DFT results

cubic Na3AgO (space group Pm-3m, cubic) (ε_biax = -1.6% in the (001) plane) was studied in DFT-LDA (remark: without LO-TO splitting), where its highest zone-center phonon frequency equals 419 cm⁻¹.
half-Heusler TiCoSb (under uniaxial strain of +2.4% in the [110] direction) was studied in GGA-PBEsol (remark: without LO-TO splitting), where its highest zone-center phonon frequency equals 264 cm⁻¹. In the lab, unstrained TiCoSb (half-Heusler, F-43m) shows a highest zone-centre phonon of 264 cm⁻¹ (300 K, Raman spectroscopy).
Within PET-OMAD-S (machine-learned potential), Sc2InN3 (space group Immm) (+2.4% biaxial strain in the (001) plane) (remark: without LO-TO splitting) is found to have a highest zone-center phonon frequency of 530 cm⁻¹.
Within SevenNet-l3i5 (machine-learned potential), orthorhombic Co2ZrSi6 (space group Immm, orthorhombic) (remark: without LO-TO splitting) is found to have a highest zone-center phonon frequency of 464 cm⁻¹.
Within PET-OMAD-S (machine-learned potential), rhombohedral PbHgS2 (space group R-3m, rhombohedral) (P = 6 GPa) (remark: without LO-TO splitting) is found to have a highest zone-center phonon frequency of 250 cm⁻¹.
Within GGA-PBEsol, rhombohedral Al2PAs (space group R3m, rhombohedral) (ε_biax = -1.2% in the (0001) plane) (remark: without LO-TO splitting) is found to have a highest zone-center phonon frequency of 423 cm⁻¹.
Within GGA-PBE, an atomically thin sheet of NiCl2 (in-plane strain: -1.2%, biaxial) (remark: without LO-TO splitting) is found to have a highest zone-center phonon frequency of 275 cm⁻¹.
Within MACE-MPA-0 (machine-learned potential), LaAuAl3 (space group I4mm) (at 6 GPa) (remark: without LO-TO splitting) is found to have a highest zone-center phonon frequency of 372 cm⁻¹.
tetragonal TaAg (space group P4/nmm, tetragonal) (in the ZrAg lattice) was studied in GGA-PBEsol (remark: without LO-TO splitting), where its highest zone-center phonon frequency equals 142 cm⁻¹.
Within GGA-PBEsol, Cd2STe (space group P3m1) (+2% biaxial strain in the (0001) plane) (remark: without LO-TO splitting) is found to have a highest zone-center phonon frequency of 253 cm⁻¹.
tetragonal Pb4CI4 (space group I4/mmm, tetragonal) was studied in PET-MAD-S 1.6 (machine-learned potential) (remark: without LO-TO splitting), where its highest zone-center phonon frequency equals 312 cm⁻¹.
Within GFN1-xTB (tight binding), trigonal InGaAlP3 (space group P3m1, trigonal) (under uniaxial strain of -2.25% in the [1-100] direction) (remark: without LO-TO splitting) is found to have a highest zone-center phonon frequency of 391 cm⁻¹.
Within PBE+rVV10L, B2 NiGa (remark: without LO-TO splitting) is found to have a highest zone-center phonon frequency of 206 cm⁻¹.
Within SevenNet-0 (machine-learned potential), rhombohedral Cs4MgAs2Cl12 (space group R-3m, rhombohedral) (remark: without LO-TO splitting) is found to have a highest zone-center phonon frequency of 292 cm⁻¹.
Within GGA-PBEsol, cubic TiRh (space group Pm-3m, cubic) (in the FeRh lattice) (remark: without LO-TO splitting) is found to have a highest zone-center phonon frequency of 250 cm⁻¹.
Within r²SCAN, Cd2SSe (space group R3m) (remark: without LO-TO splitting) is found to have a highest zone-center phonon frequency of 263 cm⁻¹.